Crystal  Space group  Case  Functional  Remark  Result  experiment
WSeTe  P-6m2  neutral Se-on-Te antisite, 24-atom cell  HSE06@PBE  -  computed largest E_g near the Fermi energy 1.042 eV; computed HOMO-LUMO energy gap ΔE_HL 1.042 eV  -
ordered Hf₀.₆Ti₀.₄N  R3̄m, no. 166  neutral Hf vacancy defect (site 2 of 2), 40-atom supercell  PBE  -  average outward relaxation of the first-neighbor shell around the defect 0.078 Å; greatest distance moved by any host atom 0.110 Å  -
FeSb₂  Pnnm, no. 58  -  PBEsol  -  lattice parameter a 5.775 Å; lattice parameter b 6.428 Å; c lattice constant 3.118 Å; mass per unit volume 8.588 g/cc; avg. NN distance r_NN 2.525 Å; shortest nearest-neighbor distance 2.525 Å  a = 5.825, b = 6.531, c = 3.195 Å (marcasite, X-ray diffraction, on the paper's own axes), density = 8.16 g/cm³ (loellingite, 298 K)
GeSiTi  Imm2, no. 44  (010) slab, t_film = 8.7 Å  LDA  -  density of states within about 0.2 eV of the Fermi energy 0.455 states/eV per atom  -
Sn2GeSe6  R-3  sheet, 1 layer  PBE+D3(BJ)  -  electron affinity (EA) 5.33 eV  -
AlO₄ScZn  R3m, no. 160  (112̄0) slab, t_film = 6.5 Å  PBEsol  -  E_vac − E_VBM 5.42 eV  -
Al₅As₆In  Cm, no. 8  (010) slab, t_film = 6.1 Å  PET-OMAD-S (machine-learned potential)  -  specific surface energy 0.79 J/m2  -
ilmenite-type LiO₃Ta  R3̄, no. 148  neutral O self-interstitial, supercell size: 40 atoms, reference: pure elements  PBEsol  doubtful: it includes the strain energy of another functional's geometry  defect formation energy 0.88 eV  -